Computed values

Gd2Ge2Pt3 (Pbam)
functional: PBE+U
atomic volume: 19.1 Å^3/atom

wurtzite CdTe (P63mc), +0.5% uniaxial strain along [1-100]
functional: PET-OMat-S+D3(BJ) (machine-learned potential)
atomic volume: 34.8 Å^3/atom
expt.: unstrained CdTe (F-43m): volume = 34.01 Å³/atom (diffraction)

Ga2InO6Sc (R3), +1.5% biaxial strain in the (0001) plane
functional: DFT (PBEsol)
atomic volume: 11.0 Å^3/atom

Ag2CuSn (P2_1/m)
functional: MACE-MPA-0 (machine-learned potential)
atomic volume: 17.8 Å^3/atom

MgPbHfTiO6 (F-43m)
functional: DFT (PBEsol)
atomic volume: 12.6 Å^3/atom

Hf2KO6Sc (Amm2)
functional: revTPSS
atomic volume: 13.8 Å^3/atom

Ru2TaTi (P4/mmm)
functional: DFT (PBEsol)
atomic volume: 14.8 Å^3/atom

awaruite (FeNi3), +1% biaxial strain in the (001) plane
functional: LAK
atomic volume: 11.6 Å^3/atom
expt.: unstrained FeNi3 (Pm-3m): volume = 11.14 Å³/atom (diffraction)

Fe13Co3 (P4/mmm), -3% biaxial strain in the (001) plane
functional: SevenNet-0 (machine-learned potential)
atomic volume: 11.6 Å^3/atom

BaO6SrTiZr (P4/nmm)
functional: MACE-MPA-0 (machine-learned potential)
atomic volume: 13.8 Å^3/atom

PdNiGeSi (Pmn21)
functional: PET-OMat-S (machine-learned potential)
atomic volume: 14.4 Å^3/atom

HfPtSe4 (P2/m), at 4 GPa
functional: PBE+D3(BJ)
atomic volume: 20.6 Å^3/atom